## MnAlNbO<sub>5</sub> [P-1, #2]
r2SCAN+U results
volume: 12.6 Å³ per atom

## aluminum diboride [P6/mmm, #191]
DFT-r2SCAN results
volume: 8.4 Å³ per atom

## Fe<sub>5</sub>Te<sub>4</sub> [P4mm, #99]
DFT-r2SCAN results
net magnetic moment: 0.00 μB per atom

## neodymium nitride [P6<sub>3</sub>mc, #186]
DFT (LDA) results
volume: 19.1 Å³ per atom
experiment: NdN (Fm-3m): volume = 16.90 Å³/atom (diffraction)

## Mo<sub>2</sub>CF<sub>2</sub> [P-3m1, #164], temperature: 300
Boltzmann equation in r2SCAN+D4 results
remark: without scattering by spins
mean lattice thermal conductivity at 300 K by the Boltzmann equation in r2SCAN: 10.65 W/(m K)
lattice thermal conductivity in r2SCAN with dispersion forces at 300 K in the worst direction: 2.90 W/(m K)
ratio of the best direction's lattice thermal conductivity to the worst's at 300 K by the Boltzmann equation in r2SCAN: 5.01

## Tl<sub>2</sub>GeS<sub>4</sub> [P-1, #2]
DFT-r2SCAN results
electronic permittivity by r2SCAN: 6.36

## BaCu<sub>6</sub>O<sub>4</sub> [Pbcn, #60]
r2SCAN+U results
bulk modulus: 60 GPa

## (1 0 0) CoGa<sub>4</sub>Al surface [I4/mcm, #140], spin polarisation off
DFT-r2SCAN results
work function: 4.32 eV